DFT results

In5N2P2Sb in I-4m2, neutral N vacancy, 30-atom cell
functional: PBEsol
electronic density of states near the Fermi level (within about 0.4 eV): 0.227 states/eV per atom

LiMgH3 in R-3, (11-20) surface, 7.4 Å film
functional: HSE06
calculated minimum direct energy gap: 4.568 eV

BaO6Sr5 in #12, (010) face, film thickness 16.5 Å
functional: HSE06
calculated band gap: 2.7 eV

Cu6GeZn5 in #10, (001) face, film thickness 19.1 Å
functional: HSE06
remark: doubtful: it includes the strain energy of another functional's geometry
surface formation energy: 1.0 J/m^2

Cs2H4Ni in #139
functional: MS0
average electron effective mass: 0.58 m_0

Cu2Pt3W in #123, (110) face, film thickness 7.8 Å
functional: r2SCAN
electronic density of states near the Fermi level (within about 0.2 eV): 0.640 states/eV per atom

GaIn3Mg2O8 in #166, Mg_{In}[0] defect, 56-atom simulation cell
functional: LDA
remark: doubtful: the moment doesn't fit the electron count, so bands are partly filled on this k-mesh
total spin magnetic moment of the cell: 0.832 μB
largest local magnetic moment (spin contribution): 0.060 μB

VGe2 in I4/mmm, (100) surface, 8.1 Å film
functional: WC
electronic density of states near the Fermi level (within about 0.2 eV): 0.667 states/eV per atom
spin polarization P close to the Fermi level: 8.76 %
largest local magnetic moment (spin contribution): 1.744 μB

Zr3Ti2Ag in P4/mmm
functional: PBEsol+SOC
electronic density of states near the Fermi level (within about 0.4 eV): 1.119 states/eV per atom

HfS2, Ti_{Hf} defect in a sheet, Ti doping level: 6.25%
functional: r2SCAN
CBM depth below vacuum: 5.3 eV

B4FeMn3 in #6
functional: PBEsol
a: 4.051 Å
cell parameter along the b axis: 2.958 Å
c-axis lattice parameter: 5.347 Å

AlFe3Y2 in #194, (10-10) face, film thickness 13.4 Å
functional: r2SCAN
surface formation energy: 1.2 J/m^2

GePtSn in #216, (110) face, film thickness 6.6 Å
functional: r²SCAN+SOC
surface formation energy: 0.8 J/m^2

wolframite-type MgO4W, Lu_{W} defect, on 1 of 8 sublattice sites
functional: HSE06
a: 4.717 Å
cell parameter along the b axis: 5.735 Å
c-axis lattice parameter: 4.986 Å
average of the 6 shortest interatomic distances from the doping site: 2.188 Å
per-atom volume change ΔV/V_0: 2.873 %

hexagonal Lu2O3
functional: r2SCAN
cell volume per atom: 13 Å^3/atom
measured: Lu2O3 (I213): volume 14.02 Å³/atom (diffraction)

Al3CuRh2 in #123
functional: OFR2
electronic density of states near the Fermi level (within about 0.2 eV): 0.234 states/eV per atom

AgAu2CaZn2 in #164, Hg_{Zn} defect, on 1 of 12 sublattice sites
functional: HSE06
ΔE_sub: 0.3 eV

CsMnBiCl6 in P312, (11-20) surface, 10.2 Å film
functional: r²SCAN+rVV10
remark: doubtful: it includes the strain energy of another functional's geometry
surface formation energy: 0.2 J/m^2

N2WY in #62, (001) face, film thickness 15.6 Å
functional: rev-vdW-DF2
WF: 4.6 eV

Al12Nb2TiW in #35, Nb_{Al}[0] defect (next to 8 Al, 1 Nb, 1 Ti and 2 W), 48-atom simulation cell
functional: BEEF-vdW
electronic density of states near the Fermi level (within about 0.4 eV): 0.277 states/eV per atom

Al9As2GeIn2Sb10 in #8, far configuration
functional: OFR2
calculated widest band gap in the vicinity of the Fermi level: 0.271 eV
calculated gap between the highest occupied and lowest unoccupied levels: 0.000 eV

HfSnS3Te in P3m1, P substituting for S (site 1 of 3), 1 in 12
functional: HSE06+D3(BJ)
electronic density of states near the Fermi level (within about 0.4 eV): 0.194 states/eV per atom

Ga7Te10 in #155, Fe_{Te} defect (site 1 of 5), on 1 of 20 sublattice sites
functional: PET-OMat-S (machine-learned potential)
ΔE_sub: 3.1 eV

InO4Sn in #119, Pb_{Sn} defect, on 1 of 5 sublattice sites
functional: r2SCAN
a: 4.089 Å
c-axis lattice parameter: 10.50 Å
average of the 6 shortest interatomic distances from the doping site: 2.152 Å
per-atom volume change ΔV/V_0: 1.603 %

Al6Ga2N5P3 in #8
functional: r2SCAN
a: 5.834 Å
cell parameter along the b axis: 3.369 Å
c-axis lattice parameter: 22.70 Å

CaGa3Rh in #107, Al_{Ga} defect (8-fold site), on 1 of 15 sublattice sites
functional: r²SCAN+SOC
remark: doubtful: it includes the strain energy of another functional's geometry
ΔE_sub: -0.2 eV

Cl3NY2 in #60, Br_{Cl} defect (3-fold site), on 1 of 12 sublattice sites
functional: RS-DDH
calculated widest band gap in the vicinity of the Fermi level: 5.613 eV
calculated gap between the highest occupied and lowest unoccupied levels: 5.613 eV

CrIn2O6Sc in #146, Sn_{In} defect (site 2 of 2), on 1 of 8 sublattice sites
functional: HSE06
calculated widest band gap in the vicinity of the Fermi level: 2.180 eV
calculated gap between the highest occupied and lowest unoccupied levels: 0.503 eV
total spin magnetic moment of the cell: 11 μB
largest local magnetic moment (spin contribution): 2.867 μB

CsCl-type CaPd, (110) face, film thickness 14.7 Å
functional: r²SCAN+D3(BJ)-ATM
electronic density of states near the Fermi level (within about 0.2 eV): 0.351 states/eV per atom

ordered In0.8Ga0.2As in #82, (100) face, film thickness 19.0 Å
functional: PBEsol
surface formation energy: 0.8 J/m^2

Al3Hf12Zr in #123, Zr_{Al}[0] defect (site 2 of 2), 32-atom simulation cell
functional: r2SCAN
electronic density of states near the Fermi level (within about 0.4 eV): 1.003 states/eV per atom

chalcopyrite CuAlSe2 in I-42d
functional: TASK
hole eff. mass (directional harmonic avg.): 0.747 m_0